PtLiSi (space group #216) (+3% equibiaxial strain in (001)) was studied in DFT (LDA) (remark: without LO-TO splitting), where its highest-frequency Γ mode without LO–TO splitting equals 458 cm⁻¹.

Within DFT-PBE, ordered Ba$_{0.5}$Sr$_{0.5}$HfO$_3$ (space group #123) (sheared by +3% between the [110] and [001] axes) is found to have an E(ε) − E(0) of 3.465 meV/atom and a tangential stress of 2.555 GPa.

Within DFT-PBEsol, PtNi$_3$Ge$_4$ (space group #65) is found to have a cell volume per atom of 13.4 Å³/atom.

CdZn3Te4 (space group P-43m) was studied in Stillinger-Weber (force field), where its bulk elastic modulus equals 54 GPa.

spinel magnesium thioaluminate (-0.5% equibiaxial strain in (001)) was studied in DFT-HSE06, where its calculated electronic band gap equals 3.48 eV. In the lab, unstrained MgAl2S4 (Pnma) shows a band gap of 4.33 eV (single crystal, 13 K, optical absorption).

Within PBEsol+D3(BJ), In$_7$P$_4$As$_3$ (space group #8) is found to have a cell volume per atom of 26.2 Å³/atom.

Within PET-OMat-S (machine-learned potential), InBi (space group P4/nmm) is found to have a softest optical mode frequency at q = 0 (negative if unstable) of 30.83 cm⁻¹.

Within DFT (LDA), ordered Si$_{0.5}$Ge$_{0.5}$ (space group #156) (ε_[1$\bar{1}$00] = -1%, uniaxial) (remark: doubtful: the gap is so narrow that the bands may be crossed or inverted) is found to have a calculated smallest direct gap of 0.433 eV.